| compound | symmetry | functional | remark | result | expt. |
|---|---|---|---|---|---|
| KLaBaF6 | P3, no. 143 | PET-MAD-S 1.6 (machine-learned potential) | doubtful | single-crystal elastic constant C44 29.08 GPa; VRH Poisson's ratio 0.307; speed of sound (longitudinal, polycrystalline) 4.595 km s⁻¹; shear sound speed (polycrystalline) 2.423 km s⁻¹; θD^el 318.3 K | - |
| PtPd2Ga | P4/mmm, no. 123 | PET-MAD-S 1.6 (machine-learned potential) | - | single-crystal elastic constant C44 81.23 GPa; VRH Poisson's ratio 0.359; speed of sound (longitudinal, polycrystalline) 4.269 km s⁻¹; shear sound speed (polycrystalline) 2.004 km s⁻¹; θD^el 273.9 K | - |
| TaMo2 | P4/mmm, no. 123 | EAM (force field) | - | single-crystal elastic constant C44 103.8 GPa; VRH Poisson's ratio 0.314; speed of sound (longitudinal, polycrystalline) 5.389 km s⁻¹; shear sound speed (polycrystalline) 2.807 km s⁻¹; θD^el 368.7 K | - |
| InAlSe3 | R3c, no. 161 | PET-OMAD-S (machine-learned potential) | - | single-crystal elastic constant C44 22.60 GPa; VRH Poisson's ratio 0.326; speed of sound (longitudinal, polycrystalline) 4.372 km s⁻¹; shear sound speed (polycrystalline) 2.222 km s⁻¹; θD^el 262.0 K | - |
| Co2AlSi | Fm-3m | HISS | - | single-crystal elastic constant C44 129.0 GPa; maximum spin magnetic moment on a single atom 0.970 μB; VRH Poisson's ratio 0.264; speed of sound (longitudinal, polycrystalline) 7.418 km s⁻¹; shear sound speed (polycrystalline) 4.199 km s⁻¹; θD^el 631.8 K | - |
| Mg2SiSe4 | I-42m | PET-OMat-S (machine-learned potential) | - | single-crystal elastic constant C44 16.35 GPa; VRH Poisson's ratio 0.333; speed of sound (longitudinal, polycrystalline) 3.530 km s⁻¹; shear sound speed (polycrystalline) 1.766 km s⁻¹; θD^el 194.9 K | - |
| BaLaNiO4 | I4mm, no. 107 | MACE-MPA-0 (machine-learned potential) | - | single-crystal elastic constant C44 57.78 GPa; VRH Poisson's ratio 0.290; speed of sound (longitudinal, polycrystalline) 4.993 km s⁻¹; shear sound speed (polycrystalline) 2.717 km s⁻¹; θD^el 371.1 K | BaLaNiO4 (tetragonal K2NiF4 type, I4/mmm): Debye temperature = 327 K (ceramic, calorimetric, low-temperature specific heat below 16 K) |
| Mo2CP | P63/mmc, no. 194 | MACE-MPA-0 (machine-learned potential) | - | single-crystal elastic constant C44 172.5 GPa; VRH Poisson's ratio 0.280; speed of sound (longitudinal, polycrystalline) 7.707 km s⁻¹; shear sound speed (polycrystalline) 4.262 km s⁻¹; θD^el 616.1 K | - |
| TaRhNi2 | I4/mmm, no. 139 | MACE-MPA-0 (machine-learned potential) | - | single-crystal elastic constant C44 145.8 GPa; VRH Poisson's ratio 0.307; speed of sound (longitudinal, polycrystalline) 5.624 km s⁻¹; shear sound speed (polycrystalline) 2.969 km s⁻¹; θD^el 416.1 K | - |
| Cs5AgO2Te | P4/mmm, no. 123 | PBEsol | - | single-crystal elastic constant C44 5.41 GPa; VRH Poisson's ratio 0.328; speed of sound (longitudinal, polycrystalline) 2.569 km s⁻¹; shear sound speed (polycrystalline) 1.301 km s⁻¹; θD^el 129.6 K | - |
| MgPdCuGa | F-43m | HSE06 | - | single-crystal elastic constant C44 66.45 GPa; VRH Poisson's ratio 0.346 | - |
| MgBe2As2 | P-3m1, no. 164 | PET-OMAD-S (machine-learned potential) | - | single-crystal elastic constant C44 27.69 GPa; VRH Poisson's ratio 0.281; speed of sound (longitudinal, polycrystalline) 5.686 km s⁻¹; shear sound speed (polycrystalline) 3.140 km s⁻¹; θD^el 415.8 K | - |
| AgCuCdSiSe4 | I-4, no. 82 | SevenNet-0 (machine-learned potential) | - | single-crystal elastic constant C44 17.96 GPa; VRH Poisson's ratio 0.381; speed of sound (longitudinal, polycrystalline) 3.678 km s⁻¹; shear sound speed (polycrystalline) 1.615 km s⁻¹; θD^el 186.2 K | - |
| Nb3FeRh2 | P4/mmm, no. 123 | r2SCAN | doubtful | single-crystal elastic constant C44 58.56 GPa; VRH Poisson's ratio 0.383; speed of sound (longitudinal, polycrystalline) 5.369 km s⁻¹; shear sound speed (polycrystalline) 2.341 km s⁻¹; θD^el 316.7 K | - |
| GaInSSe | R3m, no. 160 | PBEsol | - | single-crystal elastic constant C44 23.50 GPa; VRH Poisson's ratio 0.305; speed of sound (longitudinal, polycrystalline) 3.811 km s⁻¹; shear sound speed (polycrystalline) 2.019 km s⁻¹; θD^el 242.5 K | - |
| In3P2Sb | I-4m2 | PET-OMAD-S (machine-learned potential) | - | single-crystal elastic constant C44 31.37 GPa; VRH Poisson's ratio 0.312; calculated Vickers hardness (empirical relation) 3.520 GPa; speed of sound (longitudinal, polycrystalline) 4.060 km s⁻¹; shear sound speed (polycrystalline) 2.121 km s⁻¹; θD^el 232.1 K | - |
| Bi3O4Br | P4/mmm, no. 123 | SevenNet-0 (machine-learned potential) | - | single-crystal elastic constant C44 8.21 GPa; VRH Poisson's ratio 0.328; speed of sound (longitudinal, polycrystalline) 3.047 km s⁻¹; shear sound speed (polycrystalline) 1.541 km s⁻¹; θD^el 193.4 K | - |
| Rb2MnCl5Br | I4mm, no. 107 | MACE-MPA-0 (machine-learned potential) | - | single-crystal elastic constant C44 7.75 GPa; VRH Poisson's ratio 0.255; speed of sound (longitudinal, polycrystalline) 2.705 km s⁻¹; shear sound speed (polycrystalline) 1.552 km s⁻¹; θD^el 166.0 K | - |
| NbRh2Cu | P4/mmm, no. 123 | SevenNet-0 (machine-learned potential) | - | single-crystal elastic constant C44 58.06 GPa; VRH Poisson's ratio 0.398; speed of sound (longitudinal, polycrystalline) 5.312 km s⁻¹; shear sound speed (polycrystalline) 2.189 km s⁻¹; θD^el 301.3 K | - |
| Cd4ZnS3Te2 | R3m, no. 160 | SevenNet-0+D3(BJ) (machine-learned potential) | - | single-crystal elastic constant C44 7.93 GPa; VRH Poisson's ratio 0.400; speed of sound (longitudinal, polycrystalline) 3.487 km s⁻¹; shear sound speed (polycrystalline) 1.425 km s⁻¹; θD^el 159.3 K | - |
| KIF6 | R-3, no. 148 | PET-MAD-S 1.6 (machine-learned potential) | - | single-crystal elastic constant C44 6.90 GPa; VRH Poisson's ratio 0.258; speed of sound (longitudinal, polycrystalline) 3.038 km s⁻¹; shear sound speed (polycrystalline) 1.734 km s⁻¹; θD^el 231.0 K | - |
| In2Au3P5 | R3m | MACE-MPA-0 (machine-learned potential) | - | single-crystal elastic constant C44 7.66 GPa; VRH Poisson's ratio 0.403; speed of sound (longitudinal, polycrystalline) 3.363 km s⁻¹; shear sound speed (polycrystalline) 1.357 km s⁻¹; θD^el 160.0 K | - |
| Be3ZnS2Se2 | R3m, no. 160 | PET-OMAD-S (machine-learned potential) | - | single-crystal elastic constant C44 42.69 GPa; VRH Poisson's ratio 0.250; speed of sound (longitudinal, polycrystalline) 6.030 km s⁻¹; shear sound speed (polycrystalline) 3.481 km s⁻¹; θD^el 449.1 K | - |
| LiAuH2 | R-3m, no. 166 | PBEsol | - | single-crystal elastic constant C44 21.87 GPa; VRH Poisson's ratio 0.284; speed of sound (longitudinal, polycrystalline) 2.918 km s⁻¹; shear sound speed (polycrystalline) 1.602 km s⁻¹; θD^el 246.6 K | - |
| SrCa2LaNi | P4/mmm, no. 123 | PET-OMat-S (machine-learned potential) | - | single-crystal elastic constant C44 15.89 GPa; VRH Poisson's ratio 0.263; speed of sound (longitudinal, polycrystalline) 3.595 km s⁻¹; shear sound speed (polycrystalline) 2.039 km s⁻¹; θD^el 203.9 K | - |
| CaYZn2Ge2 | P-3m1, no. 164 | PET-OMat-S (machine-learned potential) | - | single-crystal elastic constant C44 38.84 GPa; VRH Poisson's ratio 0.212; speed of sound (longitudinal, polycrystalline) 4.746 km s⁻¹; shear sound speed (polycrystalline) 2.871 km s⁻¹; θD^el 340.2 K | - |
| Mg2PbSiSb4 | I-4, no. 82 | PET-OMat-S (machine-learned potential) | - | single-crystal elastic constant C44 21.12 GPa; VRH Poisson's ratio 0.320; speed of sound (longitudinal, polycrystalline) 3.464 km s⁻¹; shear sound speed (polycrystalline) 1.782 km s⁻¹; θD^el 183.1 K | - |
| Ag2CuZn | P4mm, no. 99 | PET-MAD-S 1.6 (machine-learned potential) | - | single-crystal elastic constant C44 56.71 GPa; VRH Poisson's ratio 0.353; speed of sound (longitudinal, polycrystalline) 3.792 km s⁻¹; shear sound speed (polycrystalline) 1.806 km s⁻¹; θD^el 245.5 K | - |
| Y2PtAu | Fm-3m, no. 225 | r2SCAN | - | single-crystal elastic constant C44 33.74 GPa; VRH Poisson's ratio 0.355; speed of sound (longitudinal, polycrystalline) 3.786 km s⁻¹; shear sound speed (polycrystalline) 1.795 km s⁻¹; θD^el 214.4 K | - |
| BaMgGaSn2 | I-4m2, no. 119 | PET-MAD-S 1.6 (machine-learned potential) | - | single-crystal elastic constant C44 4.87 GPa; VRH Poisson's ratio 0.405; speed of sound (longitudinal, polycrystalline) 3.117 km s⁻¹; shear sound speed (polycrystalline) 1.244 km s⁻¹; θD^el 137.2 K | - |
| CuHg2GaS4 | I-4, no. 82 | PBEsol | - | single-crystal elastic constant C44 34.20 GPa; ω_max(Γ) of the simulation cell 337.5 cm^-1; VRH Poisson's ratio 0.349; speed of sound (longitudinal, polycrystalline) 4.038 km s⁻¹; shear sound speed (polycrystalline) 1.946 km s⁻¹; θD^el 234.2 K | - |
| Ga5N4Sb | R3m | PET-MAD-S 1.6 (machine-learned potential) | - | single-crystal elastic constant C44 12.18 GPa; VRH Poisson's ratio 0.323 | - |